Computed values

Crystal & Space group & System & measured & Theory & Remark & ΔH$_{f}$ [eV atom⁻¹] \\
\hline
Pb$_{4}$Se$_{2}$SnTe$_{3}$ & I4mm & - & - & MACE-MPA-0 (machine-learned potential) & - & -0.44 \\
MnPd$_{4}$Pt & C2/m & - & - & GGA-PBEsol & not the ground state & -0.14 \\
Ag$_{2}$BiHg$_{6}$O$_{12}$Sb & R$\bar{3}$ & - & - & r²SCAN & - & -0.64 \\
ordered BaS$_{0.25}$Se$_{0.75}$ & R$\bar{3}$m & - & - & HSE & - & -2.30 \\
Ga6AlN7 & I-4m2 & - & - & SevenNet-l3i5+D3(BJ) (machine-learned potential) & - & -0.74 \\
CdFrI$_{3}$ & C2/m & - & - & r2SCAN+rVV10 & - & -1.37 \\
BBaN$_{3}$PbSr & I4/mmm & - & - & vdW-DF3-opt1 & - & -0.71 \\
Ag$_{2}$Se$_{5}$Sr$_{2}$Zr & C2/m & - & - & GGA-PBEsol & - & -1.22 \\
AuGe$_{2}$In$_{3}$Sr$_{3}$ & P$\bar{6}$2m & - & - & r2SCAN+SOC & doubtful: it includes the strain energy of another functional's geometry & -0.67 \\
Fr3KCl4 & Cmmm & - & - & r²SCAN & - & -2.15 \\
AuIn8 & I4/mmm & - & - & BEEF-vdW & doubtful: it includes the strain energy of another functional's geometry & 0.01 \\
Pb5HgSe6 & C2/m & - & - & GGA-PBEsol & - & -0.45 \\
Ge$_{2}$MgO$_{6}$Sn & R3 & nanosheet, 1 layer & - & r2SCAN+rVV10 & - & -1.89 \\
ordered NiTe$_{0.5}$Se$_{1.5}$ & R$\bar{3}$m & nanosheet, 1 layer & - & r2SCAN+D3(BJ) & - & -0.17 \\
Cd$_{2}$Hg$_{4}$S$_{5}$Se & P1 & - & - & MACE-MPA-0+D3(BJ) (machine-learned potential) & - & -0.35 \\
chalcopyrite copper indium sulfide & I$\bar{4}$2d & - & formation enthalpy -222 kJ/mol (give or take 0.034, from 902 to 1,110 K, by Knudsen-cell mass spectrometry) & r2SCAN+rVV10 & doubtful: it includes the strain energy of another functional's geometry & -0.69 \\
AlGaSe$_{4}$Sr & P4/nbm & - & - & LDA & doubtful: it includes the strain energy of another functional's geometry & -1.14 \\
AlGaMgSe$_{2}$Te$_{2}$ & C2 & - & - & PET-OMat-S+D3(BJ) (machine-learned potential) & - & -0.66 \\
Ag$_{2}$AuS$_{2}$ & I4/mmm & - & - & SCAN+rVV10 & doubtful: it includes the strain energy of another functional's geometry & -0.11 \\
In$_{4}$AlGaP$_{4}$Sb$_{2}$ & Cm, No. 8 & - & - & r²SCAN & - & -0.35 \\
ordered Ga$_{0.8}$Al$_{0.2}$P$_{0.2}$Sb$_{0.8}$ & R3m & - & - & GGA-PBEsol & - & -0.14 \\
Au$_{2}$In$_{3}$Sb & P$\bar{4}$m2 & - & - & PET-MAD-S 1.6 (machine-learned potential) & - & -0.21 \\
Zr2O & P-3m1 & - & - & MS-PBEl & doubtful: it includes the strain energy of another functional's geometry & -1.74 \\
SrCu2In5 & C2/m & - & - & HSE & doubtful: it includes the strain energy of another functional's geometry & -0.24 \\
ilmenite-type O$_{3}$SnTi & R$\bar{3}$ & - & - & MACE-MPA-0 (machine-learned potential) & doubtful: it includes the strain energy of another functional's geometry & -2.50 \\
Cu$_{2}$InSc$_{2}$ & P4/mbm & - & - & MACE-MPA-0 (machine-learned potential) & - & -0.39 \\
BiGaZn & F$\bar{4}$3m & - & - & GGA-PBEsol & - & 0.10 \\
Al8Sb3P5 & C2 & - & - & SevenNet-0 (machine-learned potential) & - & -0.36 \\
C$_{7}$Hf$_{2}$Nb$_{2}$Ta$_{3}$ & I4mm & - & - & HSE & - & -0.82 \\
ordered ZnP$_{0.5}$As$_{1.5}$ & Cmc2$_{1}$ & - & - & GGA-PBEsol & - & -0.03 \\
Ca$_{3}$MgN$_{6}$Nb$_{2}$ & P1 & - & - & HSE & doubtful: it includes the strain energy of another functional's geometry & -1.22 \\
Mg2Cd4TeSe5 & P1 & - & - & PET-OMat-S (machine-learned potential) & - & -0.78 \\